Computed values

| Formula | Symmetry | Case | Functional | Remark | Result | experiment |
|---|---|---|---|---|---|---|
| Ni2AsBr | P-4m2, No. 115 | - | DFT-PBE | - | computed band gap 0.00 eV | - |
| In2ScTiO6 | I4/m | - | DFT-PBE | - | density 5.693 g/cm³; mean distance to the nearest neighbour 2.046 Å; lattice constant a 5.605 Å; lattice constant c 7.771 Å; mean distance from the In site to its 8 nearest neighbours 2.577 Å | - |
| TaO2F | P42/mmc, No. 131 | under biaxial strain of -0.8% in the (100) plane | HSE06@PBE | - | computed band gap 3.96 eV | unstrained TaO2F (perovskite-type with empty A site, Pm-3m): band gap = 4.1 eV (powder, diffuse reflectance) |
| Zn2Th | P6/mmm, No. 191 | - | PET-OMat-S (machine-learned potential) | - | formation energy -0.28 eV/atom | - |
| Os2LuSi2 | I4/mmm, No. 139 | in the LaOs2Si2 lattice | DFT-PBE | - | density of states within about 0.2 eV of the Fermi level 0.647 states/eV per atom; Drude plasma energy (mean over directions) 4.325 eV; Drude plasma energy (in the basal plane) 4.017 eV; Drude plasma energy (along c) 4.884 eV; resistivity times mean free path, ρλ (mean over directions) 12.72 10⁻¹⁶ Ω m²; resistivity times mean free path, ρλ (in the basal plane) 14.66 10⁻¹⁶ Ω m² | - |
| AlGaIn2S6 | R3, No. 146 | - | DFT-PBE | - | density 4.215 g/cm³; mean distance to the nearest neighbour 2.462 Å; lattice constant a 6.384 Å; lattice constant c 17.37 Å; mean distance from the S site to its 4 nearest neighbours 2.566 Å | - |
| GeSi3 | R3m, No. 160 | under biaxial strain of +1.5% in the (0001) plane | PBE+SOC | - | computed smallest direct gap 0.696 eV | - |
| chalcopyrite GaLiSe2 | - | - | DFT-PBEsol | - | elastic Debye temperature 234.6 K | - |
| SnSi13 | R3, No. 146 | in the GeSi13 lattice | GFN1-xTB (tight binding) | - | shear modulus (Hill average) 44.48 GPa; Young's modulus (Hill average) 115.1 GPa; elastic constant C11 159.2 GPa; elastic constant C12 63.83 GPa; elastic constant C13 56.27 GPa | - |
| ZrNbSi2 | Pmmm | - | DFT (LDA) | - | density of states within about 0.2 eV of the Fermi level 0.574 states/eV per atom; mean Fermi velocity 5.134 10⁵ m/s | - |
| NbWSe4 | P-3m1 | on the lattice of NbWS4 | DFT-PBEsol | doubtful | density of states within about 0.4 eV of the Fermi level 0.397 states/eV per atom | - |
| Ru6TaN7 | R-3, No. 148 | in the TaNb6N7 lattice | optB88-vdW | doubtful: the average over energy may be far from the value at the Fermi level itself, and can even change the other way | density of states within about 0.4 eV of the Fermi level 0.478 states/eV per atom | - |